DFT results

Calculations on a sheet of 1T-PdSe2 (space group P-3m1) (2 layers) with r2SCAN+rVV10 yield an E$_{vac}$ − E$_{F}$ of 5.18 eV. Experimentally, PdSe2 (puckered pentagonal layered, Pbca) has a work function of 4.88 eV (film, 20 layers, Kelvin probe force microscopy).
Calculations on a (001)-oriented surface of samarium oxyfluoride (SmOF) (space group Pnma) (6.8 Å film) with DFT-PBEsol yield an electron affinity (EA) of 4.60 eV.
With r2SCAN+SOC, we obtain for C-site Ge (next to 1 Ti and 3 W) in C$_{3}$SiTiW (space group P3m1) (1 in 12) an electronic DOS in a window of about ±0.4 eV centered on the Fermi energy of 0.312 states/eV per atom.
With DFT-HSE06, we obtain for the BaInSb (001) surface (space group Pnma) (9.9 Å film) (remark: doubtful: it includes the strain energy of another functional's geometry) a specific surface energy of 0.44 J m-2.
Calculations on a neutral Pd vacancy (11-fold site) in SrPd6Si4 (space group P-6m2) (33-atom cell) with HSEsol yield an electronic DOS in a window of about ±0.4 eV centered on the Fermi energy of 0.305 states/eV per atom.
With DFT-r2SCAN, we obtain for the (10-10) surface of β-SrCN2 (space group R-3m) (3.4 Å film) an ionization potential (IP) of 4.21 eV.
Calculations on the Ga$_{2}$MoTa$_{2}$ (100) surface (space group P4/mbm) (6.7 Å film) with DFT-r2SCAN yield a calculated energy band gap of 0.00 eV.
Calculations on Cd$_{2}$HgTe$_{3}$ (space group Cmc2$_{1}$) with PET-OMAD-S (machine-learned potential) yield a VRH shear modulus G of 12.27 GPa, a Young's modulus E in the Hill approximation of 33.38 GPa, a mixing energy relative to CdTe and HgTe in the P63mc structure of 2.946 meV atom⁻¹, a Poisson's ratio (Hill) of 0.361, a polycrystalline longitudinal sound velocity of 2.941 km s⁻¹ and a speed of sound (shear waves, polycrystal) of 1.373 km s⁻¹.
With PET-OMat-S (machine-learned potential), we obtain for Mn3Co3Si2 (space group R3m) an elastic tensor component C$_{44}$ of 88.61 GPa, a Poisson's ratio (Hill) of 0.287, a polycrystalline longitudinal sound velocity of 6.804 km s⁻¹, a speed of sound (shear waves, polycrystal) of 3.716 km s⁻¹ and a Debye temperature (elastic) of 552.7 K.
With r2SCAN+D3(BJ), we obtain for a neutral Ga vacancy in GaHf$_{4}$N$_{2}$ (space group P2$_{1}$/m) (28-atom cell, from the pure elements) (remark: doubtful: it includes the strain energy of another functional's geometry) a defect formation enthalpy ΔH$_{f}$ of 2.16 eV.
Calculations on MgNi5P2 (space group Immm) with DFT-PBEsol yield an E$_{form}$ of -0.55 eV atom⁻¹.
Calculations on Ta substituting for Nb in Zr2Nb3Fe (space group R-3m) (1 in 12) with HSE12s yield an electronic DOS in a window of about ±0.4 eV centered on the Fermi energy of 0.643 states/eV per atom.